crystal  space group  case  functional  remark  calculated bandgap [eV]  experimental value
VZrN2  Imm2, no. 44  -  GGA-PBE  -  0.00  -
ordered WSe1.75Te0.25  P3m1, no. 156  -3.6% biaxial (0001) strain at constant perpendicular cell length  GFN1-xTB (tight binding)  -  0.17  -
rhombohedral WS2  -  -  r²SCAN  -  1.00  optical gap = 2.07 eV (3R)
MgGeN2  P21/c, no. 14  +2% biaxial (010) strain at constant perpendicular cell length  GGA-PBEsol  -  2.13  MgGeN2 (Pna21): band gap = 4.28 eV (film, optical transmittance)
ordered Ge0.875Si0.125  Pmm2, no. 25  ε_biax = -3% in the (100) plane  GGA-PBE  -  0.00  -
SnO  -  sheet, on the lattice of PbO  GGA-PBEsol  -  2.39  -
B2 MgAg  Pm-3m  at 6 GPa  PBEsol+D3(BJ)  -  0.00  MgAg (Pm-3m) at ambient pressure: band gap = 0 eV (metallic, no gap)
NbSiC2  P63mc, no. 186  [11-20] axis strained uniaxially by -0.8%  GGA-PBE  -  0.00  -
Cs4SnGeBr12  R-3m  +1.12% shear strain between [1-100] and [0001]  HSE06@PBE  -  2.02  -
Mo2HfSe5Te  -  ultrathin sheet  r²SCAN  -  0.00  -
ordered Mg0.5Zn0.5TiO3  R3, no. 146  +1% biaxial (0001) strain at constant perpendicular cell length  WC  -  3.23  -
SnMoS4  P-6m2  +2% biaxial strain in the (0001) plane, other dimensions held  r²SCAN  -  0.00  -
ordered Hf0.5Zr0.5GeO4  P2, no. 3  [010]–[001] shear strain: +3.38%  HSE06@PBE  -  4.87  -
GeBi2Sb2Te7  P3m1, no. 156  -  rev-vdW-DF2  -  0.25  -
TaAlCa2O6  I4/m, no. 87  [100] axis strained uniaxially by -3%  GW (G₀W₀@PBEsol)  -  6.01  -
Li6Hf2Se7  C2/c  -  HSE06@PBE  -  2.52  -
In9NiCoK  P-6m2, no. 187  ε_biax = +1.2% in the (10-10) plane  GGA-PBE  -  0.00  -
TiGeO4  Cmmm, no. 65  ε_biax = -2% in the (100) plane  B3LYP  -  3.18  -
Cd3SSe2  Cc, no. 9  -  r²SCAN  -  1.09  -
cubic SnSrO3  Pm-3m, no. 221  -  HSE  -  2.69  SnSrO3 (perovskite, Pnma): optical gap = 4.06 eV
zinc-blende BeS  -  -  PBE0@PBE  -  4.80  band gap = 5.5 eV
SeBr  Aea2  -  HSE06@PBE  -  1.57  -
Mg2CdFeO4  P4/mmm  at 7.5 GPa  GGA-PBE  -  0.00  -
Pb4C3Ge  P-4m2, no. 115  -  GGA-PBEsol  -  0.00  -
ordered Mg0.25Zn0.75Se0.5Te0.5  P3m1, no. 156  -  GGA-PBEsol  -  0.71  -
rock-salt SnS  Fm-3m, no. 225  ε_biax = +2% in the (001) plane  mBJ+SOC  doubtful: so small a gap may close between the k-points  0.10  unstrained SnS (orthorhombic layered, Pnma): band gap = 1.15 eV (80 K, optical absorption)
LiCr3O8  Pnnm  -  r2SCAN0  not the ground state  3.99  -
Mg2TiGeO6  R3  -1% biaxial strain in the (0001) plane  HSE  -  5.15  -
CdZnGe4O10  Amm2  -1.6% biaxial strain in the (001) plane  GGA-PBEsol  -  1.06  -
Mn3S2Se  I-4m2  spins ferromagnetic  GGA-PBEsol  -  0.00  -
PtNi4  R-3m  +2% biaxial strain in the (0001) plane  PW91  -  0.00  -
CoSbS  P213  -2.4% biaxial strain in the (001) plane, other dimensions held  PBE0  -  1.93  unstrained CoSbS (pararammelsbergite type, Pbca): band gap = 0.5 eV (thermal gap, from data above 600 K, resistivity vs temperature)